Simulation summary

At the r2SCAN level, CaYPt<sub>2</sub>Ga<sub>4</sub> [Amm2, #38] shows an ω<sub>p</sub> of 4.66 eV, a Fermi-surface rms average of v<sub>F</sub> of 6.10 ×10⁵ m/s, a ρ<sub>0λ</sub> product of 15.0 ×10⁻¹⁶ Ω m², a ħω_p,min of 3.97 eV, a max. plasma freq. of 5.55 eV and a ρλ along the most favorable axis of 10.7 ×10⁻¹⁶ Ω m².
At the r2SCAN level, Ca<sub>2</sub>Ni<sub>3</sub>Ge<sub>2</sub> [C2/m, #12] shows a mean Ca Bader volume of 14.2 Å^3, a mean Ni Bader volume of 17.5 Å^3 and a mean Ge Bader volume of 21.2 Å^3.
According to r2SCAN shifted to the HSE06 gap, ZnTiO<sub>3</sub> [P-1, #2] has a direct optical absorption onset E<sub>onset</sub> at 1 μm⁻¹ of 5.09 eV, a calculated excess of the optical onset over the energy gap of 0.09 eV, a direct optical absorption onset E<sub>onset</sub> at 10 μm⁻¹ of 5.40 eV, an optical absorption coefficient for vertical transitions at a wavelength of 589 nm of 0.00 per μm and a maximum theoretical PV efficiency for a 0.5-micrometer-thick absorber (direct absorption only) of 0.0 %.
At the r2SCAN level, V<sub>4</sub>SiC<sub>3</sub> [P6<sub>3</sub>/mmc, #194] shows an unscreened free-carrier plasma energy ħω_p of 3.74 eV, a smallest principal Drude plasma energy ħω_p of 3.55 eV, a lowest plasmon energy ħω_pl of 13.27 eV, a percentage of solar radiation absorbed by an opaque slab of 42 %, a visible light transmittance of a 10 nm film of 26 % and a hyperbolic bandwidth of 0.00 eV.
According to r2SCAN+U, Ag2CuF6 [P21/c] has a mean Bader charge on silver atoms of 1.28 e, a mean Bader charge on copper atoms of 1.43 e and a mean Bader charge on fluorine atoms of -0.66 e.
At the r2SCAN+rVV10 shifted to the HSE06 gap level, KInCl<sub>3</sub> [P-3, #147] shows a direct optical absorption onset E<sub>onset</sub> at 1 μm⁻¹ of 4.05 eV, a calculated excess of the optical onset over the energy gap of 0.10 eV, a direct optical absorption onset E<sub>onset</sub> at 10 μm⁻¹ of 4.35 eV, an optical absorption coefficient for vertical transitions at a wavelength of 589 nm of 0.00 per μm and a maximum theoretical PV efficiency for a 0.5-micrometer-thick absorber (direct absorption only) of 0.0 %.
According to r2SCAN+rVV10, C<sub>18</sub>H<sub>15</sub>Cl<sub>6</sub>NO<sub>5</sub> [P1, #1] has a first-neighbor distance r(C–Cl) of 1.72 Å.
According to r2SCAN, Y2RhPt3In2 [P3m1] has a heat of formation of -0.98 eV/atom.
At the HSE06 level, Ba<sub>2</sub>MnTiO<sub>6</sub> [R-3m, #166] shows a calculated minimum direct energy gap of 3.05 eV.
At the r2SCAN level, ZrTaSi [Pnma, #62] shows a Fermi-level DOS including spin-orbit effects of 0.54 per eV per atom and a spin-orbit-corrected cohesive energy E<sub>coh</sub> of 6.70 eV/atom.
At the r2SCAN level, Li2MgHfSe4 [P2/m] shows a heat of formation of -1.50 eV/atom.
At the r2SCAN level, double perovskite Ba<sub>2</sub>ScTaO<sub>6</sub> shows a VB1–VB2 splitting of 0.00 eV.
At the r2SCAN+rVV10 level, C4H4KN3O5 [P21/c] shows a calculated minimum direct energy gap of 3.91 eV.
Experimentally, La3Rh4Sn13 (Pm-3n) has a volume of 23.14 Å³/atom (diffraction). According to r2SCAN, Remeika phase La<sub>3</sub>Rh<sub>4</sub>Sn<sub>13</sub> has an atomic volume of 23.6 A^3/atom.
According to r2SCAN, Mg<sub>4</sub>ZrAg<sub>5</sub> [P4/mmm, #123] has a bulk modulus K of 77 GPa.
At the r2SCAN level, La<sub>2</sub>Rh<sub>3</sub>CuGe<sub>4</sub> [P-4m2, #115] shows a PDOS(E<sub>F</sub>) of lanthanum 5d orbitals per eV per atom of La of 0.75, a PDOS(E<sub>F</sub>) of lanthanum 4f orbitals per eV per atom of La of 0.092, a PDOS(E<sub>F</sub>) of rhodium 4d orbitals per eV per atom of Rh of 0.65, a PDOS(E<sub>F</sub>) of copper 3d orbitals per eV per atom of Cu of 0.16, a PDOS(E<sub>F</sub>) of germanium 4s orbitals per eV per atom of Ge of 0.043 and a PDOS(E<sub>F</sub>) of germanium 4p orbitals per eV per atom of Ge of 0.48.
At the r2SCAN level, Cs<sub>2</sub>Sn(IO<sub>3</sub>)<sub>6</sub> [R-3, #148] shows a principal component of the electric field gradient at the iodine site of -56.5 ×10²¹ V/m², an EFG asymmetry parameter η at the I site of 0.40, an unsigned quadrupole coupling constant (QCC) of I of 940 MHz and a highest nuclear quadrupole resonance frequency of iodine of 274 MHz.
According to r2SCAN, B₂HoRu₃ [P6/mmm] has a principal component of the electric field gradient at the ruthenium site of -6.79 ×10²¹ V/m², an EFG asymmetry parameter η at the Ru site of 0.76, an unsigned quadrupole coupling constant (QCC) of Ru of 75.6 MHz, a highest nuclear quadrupole resonance frequency of ruthenium of 20.8 MHz, a principal component of the electric field gradient at the boron site of -0.18 ×10²¹ V/m² and an EFG asymmetry parameter η at the B site of 0.00.
At the r2SCAN level, Sr<sub>2</sub>Au<sub>15</sub>Sb<sub>2</sub> [R-3m, #166] shows a R at λ = 450 nm of 54 %, a R at λ = 550 nm of 60 %, a R at λ = 633 nm of 65 % and a R at λ = 650 nm of 66 %.
According to r2SCAN, Ag<sub>2</sub>Cr<sub>2</sub>PS<sub>6</sub> [C2/m, #12] has an energy separation to the next valence band of the same spin of 0.56 eV.
At the r2SCAN level, Ti<sub>3</sub>MoIr<sub>2</sub> [Cmmm, #65] shows a bulk modulus K of 228 GPa.
According to r2SCAN, CaPd<sub>2</sub>Sn [R-3m, #166] has a Fermi-level DOS including spin-orbit effects of 0.46 per eV per atom.
According to r2SCAN+rVV10, C<sub>24</sub>H<sub>24</sub>MnN<sub>6</sub>O<sub>4</sub> [P-1, #2] has a C<sub>24</sub> of -10.5 GPa, a C<sub>25</sub> of 4.1 GPa, a C<sub>26</sub> of -11.9 GPa, a C<sub>34</sub> of -8.6 GPa, a C<sub>35</sub> of -2.5 GPa and a C<sub>36</sub> of 0.2 GPa.
According to r2SCAN+rVV10, C<sub>2</sub>H<sub>5</sub>FeN<sub>2</sub>O<sub>3</sub>S [C2/c, #15] has a b-axis hole mass m<sub>h</sub>,b of 1.7 m0, a hole band mass in a direction inclined at 6° to [100] of 20 m0 and an effective hole mass along a direction tilted 6° from the normal to the a–b plane of 34 m0.
At the r2SCAN level, Ti<sub>2</sub>Fe<sub>3</sub>Si<sub>4</sub> [Cmce, #64] shows a density of electronic states at ε<sub>F</sub> of 0.44 per eV per atom.
According to r2SCAN, CaPd<sub>5</sub>Si<sub>3</sub> [Pnma, #62] has a mean Bader charge on calcium atoms of 1.42 e, a mean Bader charge on palladium atoms of -0.58 e and a mean Bader charge on silicon atoms of 0.50 e.
According to r2SCAN+U, Magnéli phase Ti<sub>5</sub>O<sub>9</sub> has a C<sub>24</sub> of -15.0 GPa, a C<sub>25</sub> of -7.1 GPa, a C<sub>26</sub> of 1.1 GPa, a C<sub>34</sub> of -3.5 GPa, a C<sub>35</sub> of 3.3 GPa and a C<sub>36</sub> of -16.7 GPa.
At the r2SCAN+rVV10 level, C<sub>10</sub>H<sub>8</sub>N<sub>4</sub>S [P3<sub>2</sub>21, #154] shows a distance to the convex hull of 264 meV per atom, a cohesive energy of the solid of 5.06 eV/atom and a ρ of 1.52 g/cm3.
According to r2SCAN, BaPtSi<sub>2</sub> [R-3m, #166] has a Fermi-level DOS including spin-orbit effects of 0.33 per eV per atom.
According to r2SCAN, ZrCu<sub>2</sub>Ga<sub>2</sub> [I4/mmm, #139] has a Ga 4p orbital occupancy per atom of 2.7 and a centre of gravity of the occupied Ga 4p states with respect to the Fermi energy of -3.08 eV.
At the r2SCAN level, Cu<sub>2</sub>In<sub>2</sub>Sn [C2/c, #15] shows a hyperbolic bandwidth of 0.00 eV and an interband ε<sub>2</sub> averaged over 800–2500 nm of 73.
According to r2SCAN+U+rVV10, Cr<sub>2</sub>MoO<sub>8</sub> [Cm, #8] has a heat of formation of -1.73 eV/atom.